Calculated properties

| compound | space group | case | functional | result | observed |
|---|---|---|---|---|---|
| SrYAg2 | P4/mmm | on the lattice of SrCaAg2 | r²SCAN | ab-plane electron-phonon resistivity at 300 K 21.50 micro-ohm cm; c-axis electron-phonon resistivity at 300 K 25.22 micro-ohm cm; electron-phonon interaction constant lambda 0.440; electron MFP at 300 K 5.963 nm | - |
| La2S2Te | Immm | - | r²SCAN | ε(0) 13 | - |
| SrLaAuGa | F-43m | constrained to the CaLaAuGa lattice | r²SCAN | avg. NN distance rNN 3.214 Å; average Sr-site bond length (8 nearest neighbors) 3.214 Å | - |
| Nb5In | P4/mmm | ε_biax = +2.4% in the (001) plane | r²SCAN | volume per atom 19 Å3/atom | - |
| RbBa2O6At | R-3 | - | HISS+SOC | calculated band-gap energy 4.2 eV | - |
| MgZnHg2S4 | Cm | - | SevenNet-l3i5 (machine-learned potential) | volume per atom 24 Å3/atom | - |
| W2MoSnC4 | P3m1 | - | HSE12s+SOC | calculated band-gap energy 0.0 eV | - |
| Pb2SeS | C2/m | - | r2SCAN+SOC | calculated band-gap energy 0.2 eV | PbS0.5Se0.5 (alloy, Fm-3m): band gap = 0.33 eV (300 K) |